Formula & Space group & Case & Theory & Remark & Result & measured \\
\hline
MgZnO2 & P4mm & +1.5% uniaxial strain along [001], other dimensions held & DFT-PBEsol & - & nearest-neighbor distance averaged over all atoms 2.124 Å; shortest Mg–neighbor distance in the first coordination shell 2.124 Å; distance from magnesium to the furthest atom in its first coordination sphere 2.151 Å & - \\
Al$_{4}$Sb$_{3}$P & P$\bar{4}$3m & - & r2SCAN+D3(BJ) & - & bulk elastic modulus 65 GPa & - \\
CaCu$_{2}$O$_{4}$ & I4$_{1}$/a & -3% (001) biaxial strain & DFT-PBEsol & - & strain energy per atom 13.55 meV/atom; half-trace of the in-plane stress tensor (compression negative) -6.577 GPa & - \\
MgZnIn$_{4}$O$_{8}$ & F$\bar{4}$3m & -3% (001) biaxial strain & DFT-PBE & - & m$_{e}$* 0.21 m₀ & - \\
Ge$_{2}$TeSe & Pmc2$_{1}$ & - & GW (G0W0 from PBE) & - & calculated band-gap energy 0.56 eV & - \\
Mo$_{4}$Se$_{5}$Te$_{3}$ & Pm & - & DFT-HSE06 & - & calculated minimum direct band gap 1.326 eV & - \\
GeO & - & isolated sheet & DFT-PBEsol & - & EA 3.48 eV & - \\
AuBiTe$_{2}$ & P3m1 & - & DFT (LDA) & doubtful: it includes the strain energy of another functional's geometry & E$_{f}$ 0.09 eV/atom & - \\
In$_{2}$PAs & R3m & -1.5% (0001) biaxial strain & PET-OMat-S (machine-learned potential) & - & strain energy per atom 4.441 meV/atom; half-trace of the in-plane stress tensor (compression negative) -1.762 GPa & - \\
Sr$_{2}$YRuO$_{6}$ & R$\bar{3}$ & - & DFT-PBEsol & - & magnetic moment 0.30 μ_B/atom & - \\
AlTaO$_{4}$ & I4$_{1}$md & +3% (001) biaxial strain & DFT-PBE & - & m$_{e}$* 1.08 m₀ & - \\
Mo$_{2}$RuCo & P4/mmm & - & DFT-PBEsol & - & elastic stiffness c13 227.0 GPa; elastic stiffness c33 434.8 GPa; elastic stiffness c44 161.3 GPa; isotropic Poisson ratio (VRH) 0.308; aggregate compressional wave velocity V$_{P}$ 6.525 km/s; aggregate shear-wave velocity V$_{S}$ 3.439 km/s & - \\
Sn$_{3}$GeO$_{4}$ & Cm & uniaxial [001] strain of +2%, laterally clamped & HSE06@PBE & - & calculated minimum direct band gap 2.376 eV & - \\
ilmenite-type MnNiO$_{3}$ & - & - & PBE+U & doubtful & m$_{e}$* 2.60 m₀ & - \\
Ti2PtNiSn2 & R3m & on the lattice of Zr2PtNiSn2 & DFT-PBE & - & nearest-neighbor distance averaged over all atoms 2.681 Å; d$_{avg}$ (Ti site to first-shell neighbours) 2.880 Å & - \\
3C-SiC & F-43m & - & DFT-HSE06 & - & calculated band-gap energy 2.24 eV & band gap = 2.36 eV (3C, 300 K) \\
Zn$_{6}$SSe$_{5}$ & R3 & - & DFT-r2SCAN & - & directional harmonic mean hole mass ⟨1/m$_{h}$*⟩⁻¹ 0.364 m₀; Hill-averaged shear modulus G$_{H}$ 30.33 GPa; isotropic Young's modulus in the Voigt–Reuss–Hill (VRH) scheme 79.05 GPa; elastic stiffness c11 109.7 GPa; elastic stiffness c12 50.53 GPa & - \\
LiCo$_{6}$P$_{4}$ & P$\bar{6}$m2 & - & DFT-PBE & - & lattice parameter a 6.535 Å; c-axis lattice parameter 3.330 Å; crystallographic density D$_{x}$ 6.532 g/cm³; nearest-neighbor distance averaged over all atoms 2.259 Å & - \\
Fe2Pt3Ni3 & P-4m2 & - & DFT-PBE & - & magnetic moment 1.18 μ_B/atom & - \\
NbWO$_{4}$ & I$\bar{4}$m2 & +0.8% (001) biaxial strain & DFT-r2SCAN & - & average volume per atom 11.4 A^3/atom & - \\
pyrite-type SnO$_{2}$ & Pa$\bar{3}$ & -2% (111) biaxial strain & GLLB-SC & - & calculated minimum direct band gap 2.623 eV & unstrained SnO2 (rutile, P42/mnm): band gap = 3.8 eV (powder, UV-vis-NIR diffuse reflectance) \\
VTiCN & P4/mmm & - & PET-OMAD-S (machine-learned potential) & - & Hill-averaged shear modulus G$_{H}$ 164.8 GPa; isotropic Young's modulus in the Voigt–Reuss–Hill (VRH) scheme 411.4 GPa; elastic stiffness c11 471.2 GPa; elastic stiffness c12 201.3 GPa; elastic stiffness c13 120.9 GPa; elastic stiffness c33 621.6 GPa & - \\
YInGa$_{4}$Al$_{2}$N$_{8}$ & Pm & - & DFT-PBEsol & - & directional harmonic mean hole mass ⟨1/m$_{h}$*⟩⁻¹ 0.861 m₀ & - \\
MgZn$_{2}$O$_{3}$ & P3m1 & -3% (10$\bar{1}$0) biaxial strain & DFT-PBEsol & - & strain energy per atom 11.91 meV/atom; half-trace of the in-plane stress tensor (compression negative) -5.072 GPa & - \\
rutile GeO2 & P42/mnm & +2.25% biaxial strain in the (110) plane & rigid-ion Morse (force field) & - & strain energy per atom 17.69 meV/atom; half-trace of the in-plane stress tensor (compression negative) 12.86 GPa & - \\
EuNi$_{2}$Cd$_{9}$ & P6/mmm & - & PBE+U & - & E$_{f}$ -0.09 eV/atom & - \\
NiCu2Zn & P4/mmm & at 4 GPa & PET-OMAD-S (machine-learned potential) & - & average volume per atom 11.1 A^3/atom & NiCu2Zn (P4/mmm) at ambient pressure: volume = 12.01 Å³/atom (diffraction) \\
NbP & I41md & +3% uniaxial strain along [001], other dimensions held & PET-MAD-S 1.6 (machine-learned potential) & - & strain energy per atom 10.36 meV/atom; uniaxial stress (tension positive) 6.851 GPa & - \\
Ta$_{2}$CSi & R$\bar{3}$m & - & DFT-r2SCAN & - & average volume per atom 14.0 A^3/atom & - \\
In$_{3}$GaN$_{4}$ & P3m1 & +0.5% (0001) biaxial strain & DFT-PBEsol & - & out-of-plane strain ε$_{⊥}$ for the (0001) orientation -0.346 % & - \\
orthorhombic FeCoTe₂ & Imm2, orthorhombic & +1.2% biaxial strain parallel to (001) & DFT-PBEsol & - & average DOS within approximately ±0.2 eV of the Fermi level 0.918 states/eV per atom; electron spin polarization in an energy window around E$_{F}$ -7.90 %; max. atomic spin moment m$_{s}$ 1.673 μ_B; strain energy per atom 3.085 meV/atom; half-trace of the in-plane stress tensor (compression negative) 2.325 GPa & - \\
InGa$_{3}$Se$_{4}$ & Cm & - & PBE+D3 & - & calculated minimum direct band gap 0.628 eV & - \\